DFT results

- cubic Bi12TiO20 [#197]: optB88-vdW elastic stiffness coefficient c33 122 GPa, elastic stiffness coefficient c44 24.7 GPa, elastic stiffness coefficient c66 24.7 GPa; vs measured: C44 25 GPa (295 K, piezoelectric resonance)
- body-centered cubic tantalum metal: r2SCANh elastic stiffness coefficient c33 282 GPa, elastic stiffness coefficient c44 82.9 GPa, elastic stiffness coefficient c66 82.9 GPa; vs measured: C44 82.55 GPa (cubic, single crystal, 298 K)
- zinc-blende ZnS: RPBE elastic stiffness coefficient c33 88.8 GPa, elastic stiffness coefficient c44 43.7 GPa, elastic stiffness coefficient c66 43.7 GPa; vs measured: C44 46.1 GPa (zincblende, 300 K)
- vanadium aluminum carbide MAX phase [#194]: MS2 elastic stiffness coefficient c33 340 GPa, elastic stiffness coefficient c44 160 GPa, elastic stiffness coefficient c66 133 GPa
- Ni2Si [Pnma]: PBE0 elastic stiffness coefficient c33 379 GPa, elastic stiffness coefficient c44 84.6 GPa, elastic stiffness coefficient c66 115 GPa
- awaruite (FeNi3): rVV10 elastic stiffness coefficient c33 274 GPa, elastic stiffness coefficient c44 128 GPa, elastic stiffness coefficient c66 128 GPa; vs measured: C44 124 GPa (298 K)
- copper: r2SCAN+D3 elastic stiffness coefficient c33 217 GPa, elastic stiffness coefficient c44 101 GPa, elastic stiffness coefficient c66 101 GPa; vs measured: C44 75.4 GPa (single crystal, 298 K, adiabatic), C66 75.2 GPa (single crystal)
- tetragonal diiron arsenide [#129]: revPBE+D3 elastic stiffness coefficient c33 292 GPa, elastic stiffness coefficient c44 20.4 GPa, elastic stiffness coefficient c66 70.1 GPa
- A-type lanthana: r2SCANh elastic stiffness coefficient c33 136 GPa, elastic stiffness coefficient c44 65.5 GPa, elastic stiffness coefficient c66 44.3 GPa
- 1T-titanium diselenide: rev-vdW-DF2 elastic stiffness coefficient c33 44.0 GPa, elastic stiffness coefficient c44 17.0 GPa, elastic stiffness coefficient c66 43.7 GPa; vs measured: C33 39 GPa, C44 14.3 GPa, C66 39 GPa (trigonal, single crystal, inelastic neutron scattering)
- cubic perovskite TlMnCl3 [Pm-3m]: AM05 elastic stiffness coefficient c33 60.0 GPa, elastic stiffness coefficient c44 16.5 GPa, elastic stiffness coefficient c66 16.5 GPa
- cubic potassium niobium oxide: r2SCAN+D4 elastic stiffness coefficient c33 431 GPa, elastic stiffness coefficient c44 102 GPa, elastic stiffness coefficient c66 102 GPa; vs measured: C44 90 GPa (cubic, high-temperature cubic phase)
- Nb2AlC MAX phase [#194]: vdW-DF2 elastic stiffness coefficient c33 261 GPa, elastic stiffness coefficient c44 123 GPa, elastic stiffness coefficient c66 93.9 GPa
- silicon: HSEsol elastic stiffness coefficient c33 171 GPa, elastic stiffness coefficient c44 81.2 GPa, elastic stiffness coefficient c66 81.2 GPa; vs measured: C33 166.1 GPa (single crystal, sample axes, axes 1 and 2 not cube axes, laser ultrasonics group velocity), C44 80 GPa (cubic)
- elemental silver: revPBE elastic stiffness coefficient c33 96.9 GPa, elastic stiffness coefficient c44 36.9 GPa, elastic stiffness coefficient c66 36.9 GPa; vs measured: C44 46 GPa (single crystal, 300 K)
- cubic perovskite BZO: r²SCAN elastic stiffness coefficient c33 319 GPa, elastic stiffness coefficient c44 91.0 GPa, elastic stiffness coefficient c66 91.0 GPa